Within HSE06@PBE, In₄SSe₃ (No. 156) is found to have a calculated band gap of 1.02 eV.

Within DFT-LDA, Zn2GeSe3 (P3m1) is found to have a calculated band gap of 0.62 eV.

Within HSE06@PBE, AlInP₂ (No. 26) is found to have a calculated band gap of 2.20 eV. Measurements on Al0.5In0.5P (alloy, F-43m) find a smallest direct gap of 2.61 eV (film, 6e+17 carriers per cm³, p-type cladding layer in laser structure, photoreflectance).

Within PBE0@PBE, AsGa₂P (No. 156) (+3% biaxial strain in the (0001) plane) is found to have a calculated band gap of 1.78 eV. When unstrained GaP0.5As0.5 (alloy, F-43m) is measured, the band gap is 2.05 eV.

C₂MoTaV (No. 160) (+1.5% uniaxial strain along [1-100]) was studied in DFT (PBE), where its calculated band gap equals 0.00 eV.

Au₄Ni (No. 229) (on the lattice of NiHg4) was studied in WC, where its calculated band gap equals 0.00 eV.

INSb₄ (No. 156) was studied in LDA (VWN), where its calculated band gap equals 0.00 eV.

Within r2SCAN meta-GGA, In₂SSe (No. 160) is found to have a calculated band gap of 0.85 eV.

CdS₃SeZn₃ (No. 8) (+1.6% biaxial strain in the (001) plane) was studied in PBE0@PBE, where its calculated band gap equals 3.16 eV.

Within optB88-vdW, GeNi₄Si₃ (No. 6) (+3.38% shear strain between [001] and [100]) is found to have a calculated band gap of 0.00 eV.

A 2D sheet of SSb₂Te₂ (+1.5% biaxial strain in its plane) was studied in HSE06 hybrid DFT, where its calculated band gap equals 1.14 eV.

SnPSe3 (C2/m) was studied in DFT (PBE), where its calculated band gap equals 0.29 eV. As measured, SnPSe3 (Pc) has a band gap of 2.0 eV (77 K).